[r2SCAN] LaScOS2 [P4/nmm], on the lattice of LaScOSe2: onset of strong absorption (10 per μm) = 2.795 eV, reflectance at 589 nm = 22.70 %, refractive index at 589 nm = 2.819, extinction coefficient at 589 nm = 0.031, refractive index at 193 nm = 1.848, extinction coefficient at 193 nm = 1.436
[HSE06] Ta2AuAl [I4/mmm]: formation energy = -0.27 eV per atom
[r2SCAN] HfPd6Al [Amm2]: density of states within about 0.4 eV of the Fermi level = 0.434 states/eV per atom
[SevenNet-0 (machine-learned potential)] RbBe4As2P [C2/m]: elastic constant C44 = 18.99 GPa, Poisson's ratio (Hill average) = 0.303, longitudinal speed of sound in a polycrystal = 4.419 km/s, transverse speed of sound in a polycrystal = 2.349 km/s, elastic Debye temperature = 301.1 K
[HSE06] Cr4WC4N [R-3m]: density of states within about 0.2 eV of the Fermi level = 0.308 states/eV per atom, spin polarisation near the Fermi level = 78.36 %, largest spin moment on one atom = 2.554 μB
[LDA] Zr2Sn3Se10 [C2/m]: volume = 24.7 Å³ per atom
[r²SCAN+D3(BJ)] beta-tetrathiafulvalene (C6H4S4), at 1 GPa: lowest optical phonon at the zone centre (negative if imaginary) = 29.33 cm⁻¹
[r2SCAN] Cu2InAlO4 [P2/m], +0.5% biaxial strain in the (100) plane: volume = 11.8 Å³ per atom
[optB88-vdW] SnCd4S3Se2 [R3m]: calculated smallest direct gap = 0.715 eV
[PBEsol+SOC] LaIrH6 [R-3m]: mean electron effective mass = 0.56 electron masses
[MS-PBEl] Pt2NiCu9 [Cmmm], +4.5% biaxial strain in the (001) plane: density of states within about 0.4 eV of the Fermi level = 0.542 states/eV per atom
[r2SCAN] YNbN2 [P3m1], P3m1 order with 25% unlike pairs: density = 7.070 g/cm³, mean distance to the nearest neighbour = 2.270 Å
[HSE06] IrRu4Ag [P3m1]: density of states within about 0.2 eV of the Fermi level = 0.648 states/eV per atom
[r2SCAN] Li2MgSnS4 [Pc]: mean electron effective mass = 0.49 electron masses
[r²SCAN+D3(BJ)] C5H5NSe3 [P-1]: bulk modulus = 11 GPa
[HSE06] Mn3FePt4 [P4/mmm], on the lattice of Mn3FeCo4: density of states within about 0.2 eV of the Fermi level = 0.335 states/eV per atom, spin polarisation near the Fermi level = -41.90 %, largest spin moment on one atom = 4.003 μB
[r2SCAN] NaZnBi [P4/nmm]: density = 6.411 g/cm³, mean distance to the nearest neighbour = 2.996 Å, lattice constant a = 4.527 Å, lattice constant c = 7.517 Å, mean distance from the Na site to its 9 nearest neighbours = 3.320 Å [lab value: a = 4.511, c = 7.597 Å (single crystal, single-crystal X-ray diffraction)]
[HISS] HgSnBi2 [Pm-3m]: calculated band gap = 0.00 eV
[r²SCAN+D3(BJ)-ATM] C3H20N4O10 [Fmm2], at 1 GPa (remark: doubtful): hole mass (harmonic mean over directions) = 5.863 m_e
[revPBE0] ZnMn2TiO6 [R3], +1.5% biaxial strain in the (0001) plane: calculated band gap = 3.39 eV
[r2SCAN] BaCa2ZnSi2O8 [P-3m1] (remark: doubtful): hole mass (harmonic mean over directions) = 2.234 m_e
[PET-OMAD-S (machine-learned potential)] Al7P3As3Sb [Imm2]: elastic Debye temperature = 387.1 K
[PET-OMat-S (machine-learned potential)] ordered In0.6Al0.4Sb [C2/m]: formation energy = 0.05 eV per atom
[MACE-MPA-0 (machine-learned potential)] CaZn3In [I4mm], -2% biaxial strain in the (100) plane: volume = 21.0 Å³ per atom
[WC] lacunar spinel V4GaS8 [F-43m], +1.5% biaxial strain in the (001) plane: density of states within about 0.4 eV of the Fermi level = 0.669 states/eV per atom
[r²SCAN+rVV10] FeV2TeS5 [Cm]: density = 4.378 g/cm³, mean distance to the nearest neighbour = 2.330 Å, lattice constant a = 12.44 Å, lattice constant b = 3.141 Å, lattice constant c = 9.669 Å, β of the conventional cell = 116.5 °
[r2SCAN] Pd3Co [P63/mmc]: volume = 14.2 Å³ per atom
[PET-OMat-S (machine-learned potential)] Li8Pb [I4/mmm]: elastic constant C11 = 42.31 GPa, elastic constant C12 = -0.35 GPa, elastic constant C13 = 9.31 GPa, elastic constant C33 = 38.49 GPa, elastic constant C44 = 10.70 GPa
[MACE-MPA-0 (machine-learned potential)] CsCuCoS2 [I-4m2], +3% uniaxial strain along [001]: energy relative to the unstrained cell = 2.620 meV/atom, uniaxial stress, positive in tension = 1.299 GPa
[HISS] LaBi2O4Cl [P4/mmm], +1% biaxial strain in the (001) plane, other dimensions held: onset of strong absorption (10 per μm) = 4.320 eV, reflectance at 589 nm = 14.36 %, refractive index at 589 nm = 2.220, extinction coefficient at 589 nm = 0.000, refractive index at 193 nm = 2.807, extinction coefficient at 193 nm = 1.036
[LAK] KHgCl3 [Pm-3m]: calculated smallest direct gap = 1.783 eV
[r2SCAN] MnNiCd6 [I4/mmm], at 12 GPa: density of states within about 0.4 eV of the Fermi level = 0.347 states/eV per atom, largest spin moment on one atom = 3.513 μB